{"compound": "Cr2HfZrN4", "space_group": "Cmmm", "system": "-3% biaxial strain in the (001) plane", "method": "SCAN", "density of electronic states g(E) within roughly 0.2 eV on either side of the Fermi level [states/eV per atom]": 0.310, "spin polarisation of the electronic states near the Fermi level [%]": 6.16, "highest spin magnetic moment among all atomic sites [μ_B]": 2.688}
{"compound": "NbReS4", "space_group": "P-6m2", "system": "at 1 GPa", "method": "DFT-LDA", "density of electronic states g(E) within roughly 0.2 eV on either side of the Fermi level [states/eV per atom]": 0.743}
{"compound": "Al2O6TiY", "space_group": "P-3m1", "method": "WC", "remark": "doubtful: the average over energy may be far from the value at the Fermi level itself, and can even change the other way", "density of electronic states g(E) within roughly 0.2 eV on either side of the Fermi level [states/eV per atom]": 0.282}
{"compound": "Ag5CuSn2", "space_group": "Immm", "method": "r2SCAN meta-GGA", "density of electronic states g(E) within roughly 0.2 eV on either side of the Fermi level [states/eV per atom]": 0.308}
{"compound": "AgLi2NbO4", "space_group": "P-6m2", "system": "at 12 GPa", "method": "AM05", "density of electronic states g(E) within roughly 0.2 eV on either side of the Fermi level [states/eV per atom]": 0.183}
{"compound": "Hg2O6SbSc", "space_group": "Fm-3m", "system": "lattice parameters set to ScCd2SbO6 values", "method": "DFT (PBE)", "remark": "doubtful", "density of electronic states g(E) within roughly 0.2 eV on either side of the Fermi level [states/eV per atom]": 0.207}
{"compound": "simple cubic elemental antimony", "method": "DFT (PBEsol)", "density of electronic states g(E) within roughly 0.2 eV on either side of the Fermi level [states/eV per atom]": 0.492, "avg. Fermi velocity v_F [10⁵ m/s]": 15.79}
{"compound": "aluminium diboride (AlB2)", "space_group": "P6/mmm", "system": "+2.25% biaxial strain parallel to (10-10), zero out-of-plane strain", "method": "DFT (PBE)", "remark": "doubtful", "density of electronic states g(E) within roughly 0.2 eV on either side of the Fermi level [states/eV per atom]": 0.130}
{"compound": "FeNi", "space_group": "Pm-3m", "method": "DFT (PBE)", "density of electronic states g(E) within roughly 0.2 eV on either side of the Fermi level [states/eV per atom]": 1.532, "spin polarisation of the electronic states near the Fermi level [%]": -81.69, "highest spin magnetic moment among all atomic sites [μ_B]": 2.743, "measured": "FeNi (alloy, Fm-3m): ordered moment 2.6 μB (for Fe, neutron diffuse scattering)"}
{"compound": "BiNbS6Sr", "space_group": "P312", "method": "r2SCAN meta-GGA", "density of electronic states g(E) within roughly 0.2 eV on either side of the Fermi level [states/eV per atom]": 0.412}
{"compound": "N2TaV", "space_group": "Pmm2", "system": "uniaxial strain ∥ [100]: -3%, transverse dimensions constant", "method": "DFT (PBEsol)", "density of electronic states g(E) within roughly 0.2 eV on either side of the Fermi level [states/eV per atom]": 0.117}
{"compound": "CsGaRe2O6", "space_group": "P4/mmm", "system": "+3.38% shear strain between [100] and [001]", "method": "DFT (PBEsol)", "density of electronic states g(E) within roughly 0.2 eV on either side of the Fermi level [states/eV per atom]": 0.568, "energy relative to the unstrained structure [meV per atom]": 2.528, "tangential stress [GPa]": 1.808}
{"compound": "ZrPt2NiSi4", "space_group": "Pm", "system": "+2.4% uniaxial strain along [001], other dimensions held", "method": "DFT (PBE)", "density of electronic states g(E) within roughly 0.2 eV on either side of the Fermi level [states/eV per atom]": 0.569, "energy relative to the unstrained structure [meV per atom]": 4.982, "σ (uniaxial, tension positive) [GPa]": 3.864}
{"compound": "Ag3Fe", "space_group": "Fm-3m", "method": "DFT (PBE)", "density of electronic states g(E) within roughly 0.2 eV on either side of the Fermi level [states/eV per atom]": 0.787, "avg. Fermi velocity v_F [10⁵ m/s]": 3.965, "spin polarisation of the electronic states near the Fermi level [%]": -62.34, "highest spin magnetic moment among all atomic sites [μ_B]": 2.969}
{"compound": "IrOsS4", "space_group": "P2/m", "method": "rVV10", "density of electronic states g(E) within roughly 0.2 eV on either side of the Fermi level [states/eV per atom]": 0.904}
{"compound": "CuTi", "space_group": "P-6m2", "method": "WC", "density of electronic states g(E) within roughly 0.2 eV on either side of the Fermi level [states/eV per atom]": 1.171, "avg. Fermi velocity v_F [10⁵ m/s]": 2.725}
{"compound": "MgN2Re", "space_group": "P63/mmc", "method": "r²SCAN+rVV10", "density of electronic states g(E) within roughly 0.2 eV on either side of the Fermi level [states/eV per atom]": 0.723}
{"compound": "SrBaRu2O6", "space_group": "P4/mmm", "method": "r2SCAN meta-GGA", "remark": "doubtful", "density of electronic states g(E) within roughly 0.2 eV on either side of the Fermi level [states/eV per atom]": 0.243, "highest spin magnetic moment among all atomic sites [μ_B]": 1.452}
{"compound": "NbS4Ti", "space_group": "P-6m2", "method": "GFN1-xTB (tight binding)", "density of electronic states g(E) within roughly 0.2 eV on either side of the Fermi level [states/eV per atom]": 1.167}
{"compound": "N2NbTa", "space_group": "Pmma", "system": "uniaxial strain ∥ [010]: -1%", "method": "PW91", "density of electronic states g(E) within roughly 0.2 eV on either side of the Fermi level [states/eV per atom]": 0.180}
{"compound": "LiVO2", "space_group": "R-3m", "system": "-3% uniaxial strain along [0001], other dimensions held", "method": "revPBE", "density of electronic states g(E) within roughly 0.2 eV on either side of the Fermi level [states/eV per atom]": 0.514, "avg. Fermi velocity v_F [10⁵ m/s]": 2.877}
{"compound": "CoFe2Mn", "space_group": "C2/m", "method": "DFT-LDA", "density of electronic states g(E) within roughly 0.2 eV on either side of the Fermi level [states/eV per atom]": 1.006, "spin polarisation of the electronic states near the Fermi level [%]": 38.87, "highest spin magnetic moment among all atomic sites [μ_B]": 2.576}
{"compound": "C2Ge5Pb", "space_group": "P3m1", "system": "at 4 GPa", "method": "rVV10", "remark": "doubtful: the k-mesh, or the interpolation on it, may be too coarse", "density of electronic states g(E) within roughly 0.2 eV on either side of the Fermi level [states/eV per atom]": 0.236}
{"compound": "CGe2Sn3", "space_group": "P3m1", "system": "biaxially strained by -1.2% in the (0001) plane", "method": "optB88-vdW", "density of electronic states g(E) within roughly 0.2 eV on either side of the Fermi level [states/eV per atom]": 0.294, "energy relative to the unstrained structure [meV per atom]": 2.504, "⟨σ_∥⟩ (tension positive) [GPa]": -1.455}